Q: What does PBEsol give for tetragonal ordered CsCl0.5Br0.5 (P4/mmm) ((001) plane strained biaxially by -3%)?
A: The cell volume per atom is 34.4 Å³/atom.

Q: What does vdW-DF-cx give for monoclinic TiSn3S8 (Pm) (biaxially strained by +1.6% in the (001) plane, cell otherwise fixed)?
A: The N(E) within ~0.4 eV of EF is 0.138 states/eV per atom.

Q: What does MACE-MPA-0 (machine-learned potential) give for tetragonal Ni (I4/mmm)?
A: The cell volume per atom is 10.9 Å³/atom.
When Ni (Fm-3m) is measured, the volume is 10.94 Å³/atom (diffraction).

Q: What does SevenNet-l3i5 (machine-learned potential) give for InAlSb2 (Pmn21) (+1.5% biaxial strain in the (100) plane) (remark: without LO-TO splitting)?
A: The highest Γ-point phonon frequency is 252 1/cm.

Q: What does PET-OMat-S (machine-learned potential) give for θ-TaN (remark: without LO-TO splitting)?
A: The highest Γ-point phonon frequency is 529 1/cm.

Task: estimate the r²SCAN result for HgSc2S4 (P-42m) (on the lattice of HgGa2S4).
Answer: computed minimum direct band gap 1.679 eV

Task: estimate the rSCAN result for Hf2Zr3Pb (P-6m2) (on the lattice of Hf2Zr3Ga).
Answer: computed band gap 0.00 eV

Task: estimate the PET-OMAD-S (machine-learned potential) result for monoclinic Ti2TaNbN4 (P2/m).
Answer: cell volume per atom 9.9 Å³/atom

Task: estimate the WC result for trigonal NbSn4S8Se2 (P3m1).
Answer: N(E) within ~0.4 eV of EF 0.195 states/eV per atom

Q: What does SCAN give for GeSiO4 (P63)?
A: The average electron effective mass is 0.53 m₀.

Q: What does HSE06 give for SiO2 (P6522) (+1.5% uniaxial strain along [0001], other dimensions held)?
A: The computed minimum direct band gap is 7.476 eV.
As measured, unstrained SiO2 (P42/mnm) has an optical gap of 8.75 eV (single crystal, 290 K, optical absorption threshold).

Q: What does PBEsol give for Pd2NiPtGe4 (Pm)?
A: The minimum first-shell distance around Ni is 2.400 Å and the longest Ni–neighbour distance in the first coordination sphere is 2.526 Å.

Task: estimate the PBEsol result for a sheet of Ta3NbSe8 (remark: doubtful: it includes the strain energy of another functional's geometry).
Answer: E_f -0.78 eV/atom

Task: estimate the PET-OMAD-S (machine-learned potential) result for Ruddlesden–Popper Sr3Ti2O7 (biaxially strained by +2% in the (001) plane, cell otherwise fixed).
Answer: E_strained − E_unstrained 10.51 meV/atom and mean biaxial stress (tension positive) 6.234 GPa

Q: What does PBE give for monoclinic Co4HfZrSi4 (C2/m) ((100) plane strained biaxially by -1%)?
A: The N(E) within ~0.2 eV of EF is 0.486 states/eV per atom, the E_strained − E_unstrained is 2.873 meV/atom and the mean biaxial stress (tension positive) is -3.549 GPa.

Q: What does r²SCAN give for cubic SrZrO3 (Pm-3m)?
A: The polycrystalline shear modulus in the Voigt-Reuss-Hill approximation is 98.07 GPa, the polycrystalline Young's modulus (Hill) is 246.0 GPa, the c11 is 344.2 GPa, the c12 is 78.10 GPa and the c44 is 79.82 GPa.
Measurements on SrZrO3 (perovskite, Pnma) find a Young's modulus of 170 GPa.

Task: estimate the SevenNet-0 (machine-learned potential) result for rhombohedral ScAl3O6 (R-3).
Answer: E_f -3.13 eV/atom

Task: estimate the PBE result for trigonal PbZnSSe (P3m1) (at 2 GPa).
Answer: cell volume per atom 27.6 Å³/atom

Q: What does PBE give for orthorhombic TiWO5 (Pmn2_1) (+2% [010] uniaxial strain, lateral dimensions fixed)?
A: The nearest-neighbor distance averaged over all atoms is 1.802 Å, the minimum first-shell distance around O is 1.677 Å and the longest O–neighbour distance in the first coordination sphere is 2.013 Å.

Q: What does PET-OMat-S (machine-learned potential) give for rhombohedral Na4HgSb2 (R-3m)?
A: The min. optical phonon freq. at Γ (imag. as negative) is 22.54 1/cm.

Q: What does MACE-MPA-0 (machine-learned potential) give for rhombohedral InGa2AlO6 (R3) (R3 chemical order, 50% hetero-pairs)?
A: The E_f is -2.18 eV/atom.

Q: What does GFN1-xTB (tight binding) give for Co3NiSi8 (Pmmm) (+1% uniaxial strain along [001])?
A: The E_strained − E_unstrained is 0.396 meV/atom and the uniaxial tensile stress (negative in compression) is 1.001 GPa.

Q: What does MACE-MPA-0+D3(BJ) (machine-learned potential) give for rhombohedral ScSb3Se4Te2 (R3m)?
A: The cell volume per atom is 27.2 Å³/atom.

Task: estimate the PBE result for cubic Na3CuCl4 (P-43m).
Answer: E_f -1.43 eV/atom